4H-zinc selenide was studied in GGA-PBE, where its mean atomic volume equals 23.6 Å^3/atom. In the lab, ZnSe (F-43m) shows a volume of 22.55 Å³/atom (diffraction). Within PET-OMAD-S (machine-learned potential), BiSbSTe₂ [Cm] is found to have a Voigt–Reuss–Hill shear modulus of 17.88 GPa, a Young's modulus E in the Hill approximation of 44.49 GPa, a Poisson's ratio (Hill) of 0.244, a longitudinal sound velocity vl (polycrystalline) of 2.772 km s⁻¹, a transverse elastic wave velocity in the polycrystal of 1.613 km s⁻¹ and a θD from elastic constants of 171.7 K. Within GGA-PBEsol, Ni₃Co₃Fe₂ [Fmmm] (-1.5% [010] uniaxial strain) is found to have a mean atomic volume of 10.6 Å^3/atom. Within PBE+D3(BJ), MoWS₄ [Pm] ((001)-plane biaxial strain: +0.75%) is found to have a longest Mo–neighbour distance in the first coordination sphere of 2.413 Å and an out-of-plane strain ε⊥ for the (001) orientation of -0.371 %. LiInO [P4/mmm] was studied in DFT-LDA (remark: without LO-TO splitting), where its highest Γ-point phonon frequency equals 376 1/cm. VHfO₄ [P2₁] was studied in GGA-PBEsol, where its magnetic moment per atom equals 0.17 μ_B/atom. AlCr₂VO₆ [R3] was studied in GGA-PBE (remark: not the ground state), where its C44 equals 123.2 GPa and its largest atomic spin magnetic moment equals 2.438 μB. NiPtFeMn [Pmmm] (+1.5% [100] uniaxial strain) was studied in GGA-PBE, where its unit-cell edge length a equals 3.713 Å, its lattice constant b equals 3.747 Å, its c equals 3.773 Å, its density equals 11.53 g/cm³, its average nearest-neighbour interatomic distance equals 2.638 Å and its shortest Fe nearest-neighbour distance equals 2.638 Å. WMoO6 [P4/n] was studied in PW91 (remark: doubtful: it includes the strain energy of another functional's geometry), where its heat of formation equals -2.09 eV/atom. Ni₃Co₃GeSi₂ [Pm] was studied in MACE-MPA-0 (machine-learned potential), where its mean atomic volume equals 11.5 Å^3/atom. PbSb2O6-type strontium metaantimonate (-3% [0001] uniaxial strain) was studied in GGA-PBEsol, where its calculated E_gap equals 2.81 eV. When unstrained SrSb2O6 (P-31m) is measured, the band gap is 5.0 eV (powder, optical). AlSc₄N₅ [I4/mmm] was studied in GGA-PBE (remark: doubtful: the gap is so narrow that the bands may be crossed or inverted), where its calculated smallest valence-to-conduction band gap at the same k-point equals 0.049 eV. Within PET-MAD-S 1.6 (machine-learned potential), titanium aluminum carbide 312 [P6₃/mmc] is found to have a mean atomic volume of 12.8 Å^3/atom. Within r²SCAN, Nb3Al5 [Pmmm] is found to have a mean atomic volume of 16.2 Å^3/atom. Ni₃Pd [Cmmm] was studied in GGA-PBE (remark: without LO-TO splitting), where its highest Γ-point phonon frequency equals 280 1/cm. silver telluride [I4/mmm] was studied in GGA-PBEsol, where its heat of formation equals 0.05 eV/atom. As measured, Ag2Te (P21/c) has a formation enthalpy of -37.2 kJ/mol (298 K).